Computed values

K2CdThTe4 [P2/m]; DSH; calculated smallest direct gap 2.015 eV
ordered Cd0.5Zn0.5Se [I-42d]; HSE06 hybrid DFT; calculated smallest direct gap 1.829 eV; vs observed: Cd0.5Zn0.5Se (alloy, F-43m): band gap = 2.1 eV (experimental value quoted from Adachi's 2009 compilation)
SiS2 (silicon disulfide) [Ibam]; HSE06 hybrid DFT; calculated smallest direct gap 3.631 eV
In2SSe2 [Cm]; TM; calculated smallest direct gap 0.507 eV
TiMnCoSn intermetallic [F-43m], -1.5% (001) biaxial strain; LAK; calculated smallest direct gap 0.577 eV
scandium gallium nitride Sc2GaN3 [P3m1]; HISS; calculated smallest direct gap 4.248 eV
BeS (beryllium sulphide) [P-3m1]; HSE06+D3; calculated smallest direct gap 5.854 eV
3C-aluminum nitride, under uniaxial strain of -0.5% in the [111] direction; rSCAN; calculated smallest direct gap 4.930 eV; vs observed: AlN (F-43m): smallest direct gap = 5.93 eV (film, spectroscopic ellipsometry)
MgCdO2 [I-42d]; DFT-LDA; calculated smallest direct gap 1.180 eV
BaCu2Te2 [P-3m1]; DD-r²SCANH; calculated smallest direct gap 1.658 eV
lithium silver iodide LiAg3I4 [I-42m], +2% (001) biaxial strain; HSE06 hybrid DFT; calculated smallest direct gap 3.030 eV
CsSnF2Br [Cm], under uniaxial strain of +1.5% in the [010] direction; PBEsol+D3(BJ); calculated smallest direct gap 3.272 eV